Within HSE06+D3, Zr3O3N2 (Cmcm) is found to have a theoretical E_g (direct) of 4.53 eV and a ρ_calc of 5.18 g cm⁻³.

Within HSE06, Sr-celsian (SrAl₂Si₂O₈) (#15) is found to have a theoretical E_g (direct) of 6.60 eV and a bandgap calculated with spin–orbit coupling (SOC) of 6.58 eV.

Na2MnGeO4 (Pc) was studied in HSE06, where its theoretical E_g (direct) equals 3.30 eV and its bandgap calculated with spin–orbit coupling (SOC) equals 3.30 eV.

the indium aluminum phosphide InAl₃P₄ (#215) was studied in HSE06, where its theoretical E_g (direct) equals 2.40 eV and its bandgap calculated with spin–orbit coupling (SOC) equals 2.35 eV.

scheelite RbReO₄ was studied in HSE06, where its theoretical E_g (direct) equals 6.00 eV, its bandgap calculated with spin–orbit coupling (SOC) equals 5.97 eV, its ρ_calc equals 4.73 g cm⁻³ and its E_hull (compound itself excluded from the hull) equals -204 meV/atom. Experimentally, it has a density of 4.99 g/cm³ (H0_4).

Within r²SCAN+U, Li₅Ni₂O₂F₅ (#139) is found to have a theoretical E_g (direct) of 3.59 eV.

Within r²SCANh, HgCdTeSe (#160) is found to have a theoretical E_g (direct) of 0.45 eV, a ρ_calc of 6.76 g cm⁻³ and an E_hull (compound itself excluded from the hull) of 41 meV/atom.

ZnGa₂GeN₄ (#31) was studied in HSE06+D3, where its theoretical E_g (direct) equals 3.41 eV, its bandgap calculated with spin–orbit coupling (SOC) equals 3.41 eV, its ρ_calc equals 6.23 g cm⁻³ and its E_hull (compound itself excluded from the hull) equals -1 meV/atom. Experiment gives ZnGa2GeN4 (alloy, P63mc) a band gap of 3.02 eV.

GaSiO3 (C2/c) was studied in HSE06, where its theoretical E_g (direct) equals 4.29 eV.

langasite-type Ba₃Ga₃NbSi₂O₁₄ was studied in r2SCAN, where its theoretical E_g (direct) equals 4.18 eV.

Mg₂Zn₃TeS₄ (#119) was studied in HSE06, where its theoretical E_g (direct) equals 2.30 eV, its ρ_calc equals 3.64 g cm⁻³ and its E_hull (compound itself excluded from the hull) equals 97 meV/atom.

Within HSE06+D3, Sb₂Te₃ (#166) is found to have a theoretical E_g (direct) of 0.20 eV, a ρ_calc of 6.84 g cm⁻³ and an E_hull (compound itself excluded from the hull) of -34 meV/atom. In the lab, it shows a density of 6.5 g/cm³ (300 K).

Within HSE06, the yttrium iron chromium oxide Y₂FeCrO₆ (#14) is found to have a theoretical E_g (direct) of 3.08 eV.

Within HSE06, olivine-type LiInGeO₄ is found to have a theoretical E_g (direct) of 4.26 eV.

infinite-layer SrFeO₂ (#123) was studied in r²SCAN+U, where its theoretical E_g (direct) equals 1.82 eV.

Within HSE06, zircon-type LuAsO₄ is found to have a theoretical E_g (direct) of 6.03 eV, a ρ_calc of 6.86 g cm⁻³ and an E_hull (compound itself excluded from the hull) of -185 meV/atom.